rhombohedral CaGa2B2O7 (space group R32)
functional: HSE
density: 3.137 g/cm³
mean distance to the closest neighbouring atom: 1.548 angstrom
a: 4.855 angstrom
c: 24.36 angstrom
Ca-site bond length averaged over the 6 nearest neighbours: 2.382 angstrom

tetragonal YNbGe (space group P4/nmm)
functional: rev-vdW-DF2
volume: 21.0 Å3/atom

tetragonal Ta3In (space group P4/mmm)
functional: PET-OMAD-S (machine-learned potential)
elastic tensor component C44: 97.04 GPa
Poisson's ratio from the Hill-averaged bulk and shear moduli: 0.305
longitudinal sound speed in the polycrystalline material: 4.147 km/s
transverse elastic wave velocity in the polycrystal: 2.195 km/s
Debye temperature from elastic constants: 276.7 K

trigonal Ga2Al2N3As (space group P3m1)
functional: HSE
DOS within ~0.2 eV of E_F: 0.062 states/eV per atom

Ga5As4Sb (space group Cm)
functional: MACE-MPA-0 (machine-learned potential)
remark: without LO-TO splitting
highest phonon wavenumber at q = 0 (without LO–TO splitting): 243 cm-1

tetragonal K3VO4 (space group I-42m), -1% (001) biaxial strain
functional: DFT-LDA
volume: 18.5 Å3/atom
measured: unstrained K3VO4 (I-42m): volume 17.82 Å³/atom (diffraction)

rhombohedral Al6GaP4As3 (space group R3m)
functional: SevenNet-l3i5 (machine-learned potential)
elastic tensor component C44: 31.07 GPa
Poisson's ratio from the Hill-averaged bulk and shear moduli: 0.294
H_V (empirical estimate): 5.459 GPa
longitudinal sound speed in the polycrystalline material: 6.277 km/s
transverse elastic wave velocity in the polycrystal: 3.390 km/s
Debye temperature from elastic constants: 402.8 K

rhombohedral HgMg2S2Se (space group R3m)
functional: GGA-PBEsol
calculated E_gap: 0.68 eV

rhombohedral BaGa2B2O7 (space group R32)
functional: GGA-PBEsol
calculated min. direct gap: 3.993 eV

rhombohedral ordered Mg0.2Hg0.6Zn0.2Te (space group R3m), under 6 GPa pressure
functional: r²SCAN
ΔV/V: -10.65 %

monoclinic Cd5ZnTeS3Se2 (space group Cm)
functional: PET-OMat-S (machine-learned potential)
volume: 27.8 Å3/atom

MgZn3O4 (space group P-43m), -4.5% uniaxial strain along [001]
functional: GGA-PBEsol
calculated E_gap: 1.19 eV
measured: Mg0.25Zn0.75O (alloy, wurtzite, P63mc): band gap 3.8 eV (film, 300 K, optical absorption)